| Formula | Space group | Case | Functional | Result | lab value |
|---|---|---|---|---|---|
| Sc$_{23}$TaTe$_{12}$S$_{24}$ | Pmm2 | - | HSEsol | V/N 24.2 Å³ per atom | - |
| LiTa$_3$Os$_4$ | I4$_1$/amd | - | r2SCAN meta-GGA | calculated band gap 0.00 eV | - |
| spinel Y$_2$CdSe$_4$ | - | - | DD-RSH-CAM with spin-orbit coupling | calculated band gap 1.75 eV | - |
| CsTiCl3 | Pm-3m | - | r²SCAN+U | ΔE$_f$ -2.07 eV/atom | CsTiCl3 (P63/mmc): formation enthalpy = -245.7 kcal/mol |
| MnFe$_4$Si$_3$ | Cmcm | - | r2SCAN meta-GGA | largest local moment 3.36 Bohr magnetons; saturation magnetization 0.00 T; absolute value of the spin polarization at E$_F$ 0.00 %; ferromagnetic stabilization energy relative to the lowest competing magnetic order -4 meV per magnetic atom | MnFe4Si3 (alloy, P63/mcm): saturation moment per atom = 0.9523 μB (20 K, vibrating-sample magnetometry) |
| LiZn$_2$AlO$_4$ | Pmn2$_1$ | - | r²SCAN+rVV10 | ρ 4.39 g/cc; energy above the convex hull of competing phases 18 meV per atom; atomisation energy per atom 4.84 eV/atom | - |
| Sc$_3$O$_4$F | Cmc2$_1$ | interstitial H atom | the study of a defect (r²SCAN, against HSE06's band edges) | defect formation energy at mid-gap under the most favorable growth conditions 0.75 eV | - |
| Zn2SnGeN4 | Pmn21 | - | r²SCAN+rVV10 | magnetic moment 0.00 μB/atom | - |
| Ac4AsP3 | Pm-3m | - | r²SCANh | calculated band gap 0.75 eV | - |
| NbXeF$_7$ | P2$_1$/c | - | HSE06 hybrid DFT | calculated band gap 5.24 eV | - |
| Zr$_{15}$WN$_{16}$ | Im$\bar{3}$m | (310)-oriented surface | r2SCAN meta-GGA | surface energy σ 2.02 J m-2 | - |
| Ag$_4$Zn$_4$Pt$_3$O$_{12}$ | R3m | - | HSE06 hybrid DFT | calculated band gap 2.08 eV | - |